We ran optB88-vdW on a neutral H interstitial in rutile-type ruthenium dioxide (24-atom cell, Ru-rich) (remark: doubtful: it includes the strain energy of another functional's geometry) and found that its defect formation energy is 0.1 eV.
We ran PBE0@PBE on a neutral Te vacancy in ZnTe (space group Imm2) (under -3% of biaxial strain in the (110) plane, 32-atom cell) and found that its theoretical widest gap near the Fermi level is 2.922 eV and its theoretical gap between filled and empty levels is 2.922 eV. As measured, undoped ZnTe (F-43m) has a band gap of 2.2 eV (approximate).
We ran DFT (PBEsol) on Al substituting for Ni in LuNi2B2C (space group I4/mmm) (10% Al) and found that its density of states within about 0.4 eV of the Fermi level is 0.421 states/eV per atom.
We ran DFT (PBEsol) on dibarium nitride (space group R-3m, no. 166) and found that its lattice constant a is 3.950 Å, its lattice constant c is 22.49 Å, its density is 4.733 g/cm³, its mean distance to the nearest neighbour is 2.724 Å and its shortest distance between two atoms is 2.724 Å. Experiment gives it a = 4.029, c = 22.425 Å (293 K, diffraction).
We ran HSE06 hybrid DFT on neutral antisite Ge on the Si sublattice (site 1 of 5) in Ge3Si5 (space group Cm, no. 8) (32-atom cell) and found that its theoretical widest gap near the Fermi level is 1.130 eV and its theoretical gap between filled and empty levels is 1.130 eV.
When the (001) surface of SnC (space group Pnnm) (5.3 Å film) is calculated with PET-MAD-S 1.6 (machine-learned potential), the surface energy is 0.6 J/m2.
We ran optB88-vdW on an atomically thin sheet of 24H-cadmium iodide (space group P3m1, no. 156) (2 layers) and found that its ionization energy is 6.5 eV.
We ran PBE+D3(BJ) on an atomically thin sheet of 6R-tantalum disulfide (2 layers) and found that its cleavage energy is 0.7 J/m2.
We ran r2SCAN meta-GGA on a (110) slab of monoclinic cobalt monogermanide (7.1 Å film) and found that its work function is 4.8 eV.
We ran DFT (PBEsol) on a neutral N monovacancy (site 1 of 3) in CN3Nb2W2 (space group Pm, no. 6) (24-atom cell) and found that its density of states within about 0.4 eV of the Fermi level is 0.316 states/eV per atom.
We ran PBE+D3(BJ) on the (110) surface of Li2ZnGe (space group F-43m) (8.6 Å film) (remark: doubtful) and found that its work function is 3.3 eV.
We ran PET-OMat-S+D3(BJ) (machine-learned potential) on a neutral N monovacancy (next to 1 Ge and 2 Si) in Ge3N8Si3 (space group R3, no. 146) (28-atom cell, from the pure elements) and found that its defect formation energy is 3.9 eV.
When Ge2Si2TiW (space group F222, no. 22) is calculated with SevenNet-0 (machine-learned potential), the volume is 15 Å³/atom.
When a (11-20) slab of CdSb2Sn (space group R3m, no. 160) (9.4 Å film) is calculated with DFT (PBE), the surface energy is 0.3 J/m2.
When Hf2N8Sn3Zr (space group C2/m, no. 12) is calculated with DFT-LDA (remark: doubtful: it includes the strain energy of another functional's geometry), the energy of mixing from Hf3Sn3N8 and Zr3Sn3N8 in the R-3m structure is 0.274 meV/atom.
We ran r2SCAN meta-GGA on hafnium carbide (space group Immm, no. 71) and found that its density of states within about 0.4 eV of the Fermi level is 0.125 states/eV per atom.
We ran DFT-LDA on an atomically thin sheet of HfPtSe2Te2 (space group Pm, no. 6) (2 layers) and found that its cleavage energy is 0.4 J/m2.
When a (0001) slab of In3Ni2 (space group P-3m1, no. 164) (15.9 Å film) is calculated with DFT (PBEsol), the density of states within about 0.2 eV of the Fermi level is 0.365 states/eV per atom.
We ran DFT (PBE) on a (100) slab of N2NbTa (space group Imm2, no. 44) (7.4 Å film) and found that its mean distance to the nearest neighbour is 2.148 Å, its distance between the film's outermost nuclei is 5.767 Å and its shortest distance between two atoms is 2.051 Å.
We ran DFT (PBE) on C2NbSi (space group P6_3mc, no. 186) and found that its density of states within about 0.2 eV of the Fermi level is 0.417 states/eV per atom.
We ran B3LYP on AlAsGaIn3P4 (space group Cm, no. 8) (remark: doubtful: it includes the strain energy of another functional's geometry) and found that its energy of mixing from Ga4AlP4As and In4AlP4As in the Cm structure is 10.63 meV/atom.
When a (100) slab of MnP-type cobalt monophosphide (7.5 Å film) is calculated with DFT-LDA, the density of states within about 0.2 eV of the Fermi level is 0.617 states/eV per atom.
We ran DFT (PBE) on NiCuAl (space group P3m1) and found that its density of states within about 0.2 eV of the Fermi level is 0.453 states/eV per atom.
When a (010) slab of copper dialuminide (space group Cmmm, no. 65) (5.8 Å film) is calculated with DFT-LDA (remark: doubtful: it includes the strain energy of another functional's geometry), the surface energy is 1.3 J/m2.